Computed values

- Ta2AuMg in P4/mmm: PBEsol elastic constant C13 109.7 GPa, elastic constant C33 156.3 GPa, elastic constant C44 103.2 GPa, Drude plasma energy (mean over directions) 5.560 eV, Drude plasma energy (in the basal plane) 6.335 eV, Drude plasma energy (along c) 3.533 eV
- Br4I3Cl in Imm2: LDA shear modulus (Hill average) 8.29 GPa, Young's modulus (Hill average) 21.32 GPa, highest zone-centre vibration of the computed cell 216.2 cm⁻¹, energy of mixing from BrCl and BrI in the Cmcm structure -7.569 meV/atom, Poisson's ratio (Hill average) 0.285
- MgIn2SnAs4 in I-42m: PBEsol bulk modulus 53 GPa
- AgCuO2 in C2/m: LDA density of states within about 0.2 eV of the Fermi level 0.337 states/eV per atom, mean Fermi velocity 2.264 10⁵ m/s
- α-Ti in P63/mmc, -0.8% uniaxial strain along [1-100]: r2SCAN electron-phonon coupling constant λ 0.602, electrons' mean free path at 300 K 2.812 nm; vs observed: unstrained Ti (P63/mmc): electron–phonon coupling constant 0.38 (empirical, from tunnelling, Tc and specific heat)
- La2SeSF2 in Imm2: PBEsol mean electronic relative permittivity 6.271, long-wavelength refractive index (mean over directions) 2.504
- SnWMoS6 in Cm, under uniaxial strain of -1% in the [010] direction: MACE-MPA-0+D3(BJ) (machine-learned potential) energy relative to the unstrained cell 1.121 meV/atom, uniaxial stress, positive in tension -1.837 GPa
- RuPtAl2 in P4/mmm: r2SCAN density 10.68 g/cm³, mean distance to the nearest neighbour 2.606 Å, mean distance from Ru to its 8 nearest neighbours 2.606 Å, mean distance from Pt to its 8 nearest neighbours 2.606 Å
- ordered Ga0.2In0.8N in Imm2: r²SCAN+D3(BJ)-ATM volume 14.6 Å³ per atom
- AgCu2Al2 in Cm: r2SCAN volume 13.9 Å³ per atom
- Ta3MoSi2 in Cmmm: mBEEF density of states within about 0.2 eV of the Fermi level 0.587 states/eV per atom
- RbK2LaI6 in R3: M05 theoretical band gap 5.72 eV
- Cs2NaMoF6 in Fm-3m: r2SCAN largest spin moment on one atom 1.984 μB
- V3Cr in P4/mmm: HISS volume 12.4 Å³ per atom
- Ba2ZrGeO6 in Fm-3m: PBEsol Poisson's ratio (Hill average) 0.249, longitudinal speed of sound in a polycrystal 6.764 km/s, transverse speed of sound in a polycrystal 3.909 km/s, elastic Debye temperature 547.7 K
- CaMg5Se6 in C2/m, at 8 GPa: vdW-DF-C09 volume 19.3 Å³ per atom
- ε-dititanium nitride in P42/mnm, under uniaxial strain of -1.5% in the [110] direction: PET-OMat-S (machine-learned potential) volume 12.3 Å³ per atom; vs observed: unstrained Ti2N (P42/mnm): volume 12.37 Å³/atom (diffraction)
- KSrIrH6 in F-43m: SevenNet-l3i5 (machine-learned potential) formation energy -0.52 eV per atom
- Mn2CoSi in F-43m, lattice parameters set to Mn2RuSi values: LDA (remark: doubtful) theoretical band gap 0.00 eV
- B11 TiAu in P4/nmm: LAK formation energy -0.41 eV per atom
- aluminium nitride in F-43m: PBEsol theoretical band gap 3.18 eV; vs observed: band gap 5.4 eV (zincblende, 298 K)
- silver sesquioxide in Fdd2, under uniaxial strain of -1.5% in the [001] direction: HSE06 (remark: without LO-TO splitting) highest zone-center phonon 608 cm⁻¹
- VGeO4 in I-4, under uniaxial strain of -3% in the [001] direction: r2SCAN volume 17.7 Å³ per atom
- PtPd5As in P4/mmm: SCAN theoretical band gap 0.00 eV